{"formula": "hexagonal niobium(IV) carbide (NbC)", "sg": "P6₃/mmc", "xc": "r²SCAN", "volume [Å³/atom]": 11.4, "experimental value": "NbC (Fm-3m): volume 11.16 Å³/atom (diffraction)"}
{"formula": "LiNi4O5", "sg": "C2/m", "xc": "r²SCAN", "calculated band gap [eV]": 0.00}
{"formula": "rhombohedral Hf₇O₁₆Sr₂", "sg": "R-3", "xc": "r2SCAN, of the electrons alone, at long wavelengths", "birefringence": 0.025, "refractive index": 2.058}
{"formula": "monoclinic terbium niobate (TbNbO₄)", "sg": "P2/c", "xc": "r2SCAN, Reuss's bound at 300 K", "Reuss bulk modulus at 300 K by r2SCAN [GPa]": 157.2}
{"formula": "triclinic Al₃CoO₂₄W₄Y₄(310)", "sg": "P1", "case": "ISPIN = 1", "xc": "r2SCAN+rVV10", "surface energy [J/m2]": 1.33}
{"formula": "hexagonal KMo₂N₁₂NbSi₆", "sg": "P6₃/mcm", "xc": "r²SCAN", "net magnetic moment [μB/atom]": 0.00}
{"formula": "Mg4HfN4", "sg": "Cmcm", "xc": "r²SCAN", "shear modulus [GPa]": 68, "Young's modulus [GPa]": 174}
{"formula": "NaTaO3", "sg": "R-3c", "xc": "r2SCANh", "volume [Å³/atom]": 11.7, "experimental value": "NaTaO3 (Pnma): volume 11.74 Å³/atom (diffraction)"}